First-principles data

SnAg$_2$MgSe$_4$ [P-42m, #111]
functional: DFT (PBEsol)
formation enthalpy: -0.44 eV/atom

GaAlS3 [Cc]
functional: r2SCAN+D3(BJ)-ATM
electron band mass: 0.37 m_0

Pd$_8$V$_3$Nb [C2/m, #12]
functional: PET-MAD-S 1.6 (machine-learned potential)
formation enthalpy: -0.30 eV/atom

ScIn$_3$O$_6$ [R-3, #148], keeping the Y$_3$ScO$_6$ lattice
functional: evGW0@r2SCAN
calculated band-gap energy: 2.65 eV

MoIr [P-6m2]
functional: DFT (r2SCAN)
mean density of states in a window of roughly ±0.2 eV centred on E$_F$: 0.741 states/eV per atom
⟨v$_F$⟩: 6.063 10⁵ m/s
intraband plasma frequency ω$_p$ (isotropic average): 7.432 eV
ω$_p$ (basal plane): 7.558 eV
c-axis Drude plasma frequency: 7.176 eV
ρ$_{0λ}$ averaged over transport directions: 5.988 10⁻¹⁶ Ω m²

Al$_4$CdAs$_4$Te [R3m, #160]
functional: DFT (r2SCAN)
calculated band-gap energy: 1.11 eV

Zn$_4$Cd$_2$Se$_3$Te$_3$ [P3m1, #156]
functional: DFT (PBEsol)
Voigt–Reuss–Hill shear modulus: 20.28 GPa
VRH-averaged elastic modulus E: 53.79 GPa
c$_{11}$: 81.33 GPa
c$_{12}$: 36.97 GPa
c$_{13}$: 33.61 GPa
c$_{33}$: 94.15 GPa

CSi3 [Pmmn]
functional: hybrid DFT (HSE06)
mean atomic volume: 14.7 A^3/atom

rhombohedral NbKO$_3$ [R3m, #160], -2% biaxial strain parallel to (11-20)
functional: DFT (r2SCAN)
remark: without LO-TO splitting
highest Γ-point phonon frequency: 579 cm^-1
experiment: unstrained NbKO3 (R3m): highest zone-centre phonon 600 cm⁻¹ (A1(TO) frequency)

AgIrS2 [R3m], on the lattice of KIrS2
functional: r2SCAN+D3(BJ)-ATM
remark: doubtful
direction-averaged optical dielectric constant: 15.61
direction-averaged n(0): 3.950

ScY$_3$Mg$_2$ [P4/mmm, #123], uniaxial [100] strain of +1.5%
functional: DFT (r2SCAN)
mean atomic volume: 28.4 A^3/atom

Rb₂BaPtO₄ [I4̄m2], in the unit cell of K₂BaPtO₄
functional: HSE03
remark: doubtful
calculated lowest direct band-gap energy E$_{dir}$: 0.411 eV